Computed values

| Formula | Space group | System | Functional | Remark | Result | measured |
|---|---|---|---|---|---|---|
| IrRhCo2 | P2/m | - | DFT-LDA | - | total magnetic moment per atom 1.04 μB per atom | - |
| ordered Mg0.5Cd0.25Zn0.25O | P4/mmm | +3% biaxial strain parallel to (001) | GGA-PBEsol | - | a 4.532 Å; c-axis length 4.293 Å; ρ 5.467 g/cc; average nearest-neighbor distance 2.147 Å; distance from magnesium to the closest atom in its first coordination shell 2.147 Å; distance from Mg to its farthest first-shell neighbor 2.266 Å | - |
| rutile TiO2 | P4_2/mnm | - | GGA-PBEsol | doubtful | minimum optical phonon frequency ω_min at the Γ point (imaginary modes negative) 69.44 cm-1 | - |
| CdZnCl4 | - | sheet, +3.6% biaxial strain in its plane | GGA-PBE | - | strain energy E_s 12.74 meV atom⁻¹; average in-plane stress (tensile positive) 1.473 N/m | - |
| ordered Na0.5Li0.5S | P6_3/mmc | - | SevenNet-l3i5+D3(BJ) (machine-learned potential) | - | cell volume per atom 18.4 Å³/atom | - |
| LuRu3B2 | P6/mmm | - | DFT-LDA | - | near-Fermi-level density of states (DOS, window half-width ≈ 0.2 eV) 0.615 states/eV per atom | - |
| ordered In0.6Ga0.4P0.6As0.4 | R3m | external pressure of 1 GPa | GGA-PBEsol | - | cell volume per atom 24.0 Å³/atom | - |
| corundum-type Mn2O3 | - | - | GGA-PBE | - | a 4.999 Å; c-axis length 13.99 Å; ρ 5.195 g/cc; average nearest-neighbor distance 1.978 Å | a = 5.04, c = 14.12 Å (corundum); Mn2O3 (bixbyite, Tl2O3 type, Ia-3): density = 5.032 g/cm³ (298 K, X-ray density) |
| PtNi3Si4 | Pm | (001) in-plane biaxial strain of +1.5%, no out-of-plane cell relaxation | GGA-PBEsol | - | average nearest-neighbor distance 2.320 Å; distance from nickel to the closest atom in its first coordination shell 2.261 Å; distance from Ni to its farthest first-shell neighbor 2.778 Å | - |
| stishovite (SiO2) | P4_2/mnm | - | GGA-PBE | - | a 4.238 Å; c-axis length 2.691 Å; ρ 4.128 g/cc; average nearest-neighbor distance 1.774 Å | a = 4.179, c = 2.665 Å (stishovite, 298 K, X-ray diffraction), density = 4.28 g/cm³ (stishovite, ambient conditions) |
| ε-TiH2 | I4/mmm | - | GGA-PBE | - | c33 160.0 GPa; c44 16.53 GPa; Poisson's ratio (Voigt–Reuss–Hill average) 0.427; polycrystalline longitudinal sound velocity 6.634 km s⁻¹; speed of sound (shear waves, polycrystal) 2.366 km s⁻¹; Debye temperature from elastic constants 414.7 K | - |
| InB7N8 | Cmm2 | - | rev-vdW-DF2 | - | cell volume per atom 9.8 Å³/atom | - |
| GdCuSn | P6_3mc | -1% [1-100] uniaxial strain | GGA-PBEsol | - | total magnetic moment per atom 2.37 μB per atom | - |
| CdZn5S3Se3 | P3m1 | shear strain of +1.5% between the [1-100] and [11-20] directions | Stillinger-Weber (force field) | - | strain energy E_s 0.531 meV atom⁻¹; shear stress τ 0.498 GPa | - |
| ordered Sn0.25Ge0.5Si0.25O2 | C2 | - | rigid-ion Morse (force field) | - | isotropic shear modulus μ (Hill approximation) 20.54 GPa; VRH-averaged elastic modulus E 32.60 GPa | - |
| YScInN3 | I4mm | -1% biaxial strain parallel to (100) | GGA-PBEsol | without LO-TO splitting | highest optical phonon frequency at Γ 593 cm-1 | - |
| CuO | P4_2/mmc | +2% biaxial strain parallel to (001) | DFT-LDA | - | cell volume per atom 10.8 Å³/atom | unstrained CuO (C2/c): volume = 10.13 Å³/atom (diffraction) |
| ordered NiGe0.125Si0.875 | Pm | - | DFT-LDA | - | near-Fermi-level density of states (DOS, window half-width ≈ 0.4 eV) 0.282 states/eV per atom | - |
| LuScO2Br2 | P4mm | - | SevenNet-l3i5+D3(BJ) (machine-learned potential) | - | isotropic shear modulus μ (Hill approximation) 24.37 GPa; VRH-averaged elastic modulus E 61.95 GPa; c11 155.2 GPa; c12 44.05 GPa; c13 17.03 GPa; c33 38.51 GPa | - |
| ZrTi3Si4 | Cmc21 | - | PET-OMat-S (machine-learned potential) | without LO-TO splitting | highest optical phonon frequency at Γ 455 cm-1 | - |
| SnZnTe2 | R-3m | external pressure of 3 GPa | DFT-LDA | - | cell volume per atom 24.8 Å³/atom | - |
| Ti3Al5 | Pmmm | +3% biaxial strain parallel to (010) | GGA-PBE | - | near-Fermi-level density of states (DOS, window half-width ≈ 0.2 eV) 0.658 states/eV per atom | - |
| BP | Fmm2 | - | GFN1-xTB (tight binding) | - | cell volume per atom 16.1 Å³/atom | BP (F-43m): volume = 11.68 Å³/atom (diffraction) |
| ordered In0.8Ga0.2As0.2Sb0.8 | R-3m | external pressure of 2 GPa | DFT-LDA | - | cell volume per atom 24.4 Å³/atom | - |
| ordered ZnSe0.5Te0.5 | P2 | - | GGA-PBEsol | - | m_h* (harmonic average over directions) 0.114 mₑ | - |
| ZB GaAs | - | -2.4% biaxial strain parallel to (001) | PBE+D2 | without LO-TO splitting | highest optical phonon frequency at Γ 282 cm-1 | unstrained GaAs (F-43m): highest zone-centre phonon = 269.1 cm⁻¹ (polycrystal, 295 K, micro-Raman) |
| SnSSe | - | isolated sheet | HSE | - | calculated energy gap 1.70 eV | - |
| ZnSiN2 | R3m | - | PBE+D3 | - | calculated smallest direct gap 0.919 eV | - |
| K3Ta2NbS9 | P4/mmm | - | GGA-PBEsol | - | cell volume per atom 22.3 Å³/atom | - |
| TiBiRu2O6 | R3 | - | GGA-PBEsol | - | density of states at the Fermi level 1.077 states/eV per atom | - |
| MnCoSn2O6 | R3 | +1.5% biaxial strain parallel to (0001) | GGA-PBE | not the ground state | ε_zz (z normal to the (0001) plane) -1.534 % | - |
| GaBAsSb | Pmm2 | - | GGA-PBE | doubtful | near-Fermi-level density of states (DOS, window half-width ≈ 0.2 eV) 0.058 states/eV per atom | - |